Computed values

RuCoNiCu2Al5 (Amm2, orthorhombic), -1.2% uniaxial strain along [001]
functional: HSE06
density of states within about 0.2 eV of the Fermi level: 0.195 states/eV per atom
spin polarisation near the Fermi level: 11.01 %
largest spin moment on one atom: 1.363 μB

MnNi5Ga4 (P4/mmm, tetragonal)
functional: LAK
density of states within about 0.2 eV of the Fermi level: 0.492 states/eV per atom
spin polarisation near the Fermi level: -23.19 %
largest spin moment on one atom: 3.882 μB

CoPt (P-3m1, trigonal), +1% biaxial strain in the (0001) plane, other dimensions held
functional: LAK
density of states within about 0.2 eV of the Fermi level: 0.699 states/eV per atom
mean Fermi velocity: 4.645 10⁵ m/s
spin polarisation near the Fermi level: -48.94 %
largest spin moment on one atom: 2.162 μB
energy relative to the unstrained cell: 4.134 meV/atom
mean in-plane stress, positive in tension: 4.412 GPa
experimental value: unstrained CoPt (P4/mmm): ordered moment = 1.7 μB (powder, for Co, neutron diffraction)

Au2Cu3 (R-3m, rhombohedral)
functional: vdW-DF-cx
density of states within about 0.2 eV of the Fermi level: 0.293 states/eV per atom

SrAg3Al2 (P6/mmm, hexagonal), -1.5% uniaxial strain along [0001]
functional: r2SCAN+rVV10
density of states within about 0.2 eV of the Fermi level: 0.465 states/eV per atom
uniaxial stress, positive in tension: -1.602 GPa

YFe2 (Fd-3m, cubic)
functional: PBEsol
density of states within about 0.2 eV of the Fermi level: 0.954 states/eV per atom
spin polarisation near the Fermi level: 0.65 %
largest spin moment on one atom: 1.696 μB
experimental value: ordered moment = 1.77 μB (MgCu2 type, for Fe)

Mo3CrAl2C2 (P3m1, trigonal)
functional: rSCAN
density of states within about 0.2 eV of the Fermi level: 0.581 states/eV per atom

CaIr2In2 (I4/mmm, tetragonal), started as Fmmm
functional: rMS-RPBEl
density of states within about 0.2 eV of the Fermi level: 0.439 states/eV per atom

TiNbPd4 (C2/m, monoclinic)
functional: HLE17
density of states within about 0.2 eV of the Fermi level: 0.808 states/eV per atom

TaMoIr2Co4 (Amm2, orthorhombic)
functional: mBEEF
density of states within about 0.2 eV of the Fermi level: 0.413 states/eV per atom
spin polarisation near the Fermi level: 2.49 %
largest spin moment on one atom: 1.286 μB

BaCa2Sn (Cmcm), -0.8% biaxial strain in the (001) plane
functional: PBEsol
density of states within about 0.2 eV of the Fermi level: 0.641 states/eV per atom
energy relative to the unstrained cell: 0.656 meV/atom
mean in-plane stress, positive in tension: -0.291 GPa

CoPd (R-3m, rhombohedral), at 6 GPa
functional: r2SCAN
density of states within about 0.2 eV of the Fermi level: 0.949 states/eV per atom
mean Fermi velocity: 4.041 10⁵ m/s
spin polarisation near the Fermi level: -73.80 %
largest spin moment on one atom: 2.091 μB
experimental value: CoPd (phase not stated) at ambient pressure: ordered moment = 2 μB (for Co, neutron diffraction)

Zr3MoC4 (R-3m)
functional: r2SCAN
density of states within about 0.2 eV of the Fermi level: 0.228 states/eV per atom
shear modulus (Hill average): 183.0 GPa
Young's modulus (Hill average): 444.0 GPa
elastic constant C11: 491.1 GPa
elastic constant C12: 129.3 GPa
elastic constant C13: 147.9 GPa

Sr2NbO4 (I4/mmm)
functional: WC
density of states within about 0.2 eV of the Fermi level: 0.415 states/eV per atom

hexagonal WC (P-6m2, hexagonal)
functional: HSE06
density of states within about 0.2 eV of the Fermi level: 0.084 states/eV per atom

Pt2PdCo3 (P3m1)
functional: r2SCAN
density of states within about 0.2 eV of the Fermi level: 0.855 states/eV per atom
spin polarisation near the Fermi level: -62.50 %
shear modulus (Hill average): 83.78 GPa
Young's modulus (Hill average): 222.3 GPa
elastic constant C11: 371.5 GPa
elastic constant C12: 146.5 GPa

Ti6Bi2O (C2/m, monoclinic)
functional: PBEsol
density of states within about 0.2 eV of the Fermi level: 0.886 states/eV per atom
shear modulus (Hill average): 37.84 GPa
Young's modulus (Hill average): 102.7 GPa
Poisson's ratio (Hill average): 0.357
longitudinal speed of sound in a polycrystal: 4.651 km/s
transverse speed of sound in a polycrystal: 2.192 km/s

Zr4GeC2Se (P-6m2, hexagonal)
functional: vdW-DF3-opt2
density of states within about 0.2 eV of the Fermi level: 0.360 states/eV per atom

CdGe2 (R-3m, rhombohedral)
functional: PBEsol
density of states within about 0.2 eV of the Fermi level: 0.343 states/eV per atom
mean Fermi velocity: 9.764 10⁵ m/s
shear modulus (Hill average): 17.70 GPa
Young's modulus (Hill average): 47.93 GPa
elastic constant C11: 86.23 GPa
elastic constant C12: 33.02 GPa

CoNiCu3Al5 (P4mm)
functional: vdW-DF-C09
density of states within about 0.2 eV of the Fermi level: 0.281 states/eV per atom
spin polarisation near the Fermi level: -11.82 %
largest spin moment on one atom: 0.483 μB

IrRh6In (P4/mmm, tetragonal)
functional: TM
remark: doubtful: the average over energy may be far from the value at the Fermi level itself, and can even change the other way
density of states within about 0.2 eV of the Fermi level: 0.878 states/eV per atom

Ti2CN (C2/m)
functional: OFR2
density of states within about 0.2 eV of the Fermi level: 0.325 states/eV per atom

Y4SnSbS2 (P2/m)
functional: r2SCAN+SOC
density of states within about 0.2 eV of the Fermi level: 0.291 states/eV per atom

PtNi7 (P-6m2, hexagonal)
functional: BEEF-vdW
density of states within about 0.2 eV of the Fermi level: 1.878 states/eV per atom
spin polarisation near the Fermi level: -81.59 %
largest spin moment on one atom: 0.693 μB

Cd3SbCl3 (Pm-3m, cubic)
functional: optB88-vdW
density of states within about 0.2 eV of the Fermi level: 0.117 states/eV per atom
shear modulus (Hill average): 19.11 GPa
Young's modulus (Hill average): 50.48 GPa
elastic constant C11: 95.41 GPa
elastic constant C12: 22.80 GPa
elastic constant C44: 12.06 GPa

NbC (P-6m2, hexagonal), -1.6% uniaxial strain along [0001]
functional: BEEF-vdW
density of states within about 0.2 eV of the Fermi level: 0.845 states/eV per atom
mean Fermi velocity: 3.491 10⁵ m/s
energy relative to the unstrained cell: 6.108 meV/atom
uniaxial stress, positive in tension: -10.19 GPa

Sc3RhNi2Ge3 (Amm2, orthorhombic), +2.25% shear strain between [001] and [010]
functional: r2SCAN
density of states within about 0.2 eV of the Fermi level: 0.462 states/eV per atom
energy relative to the unstrained cell: 1.953 meV/atom
shear stress: 1.774 GPa

BaAlBr6 (Fm-3m), at 6 GPa
functional: LDA
density of states within about 0.2 eV of the Fermi level: 0.873 states/eV per atom

MgLa2CoAg (P4/mmm, tetragonal)
functional: HSE06
density of states within about 0.2 eV of the Fermi level: 0.424 states/eV per atom

SbSeO (I4/mmm, tetragonal), on the lattice of SbSO
functional: SCAN
density of states within about 0.2 eV of the Fermi level: 0.098 states/eV per atom

CaOsN3 (Cmcm, orthorhombic)
functional: PBEsol
density of states within about 0.2 eV of the Fermi level: 0.409 states/eV per atom

Pt7Pd (Fm-3m, cubic), at 12 GPa
functional: PBEsol
density of states within about 0.2 eV of the Fermi level: 1.713 states/eV per atom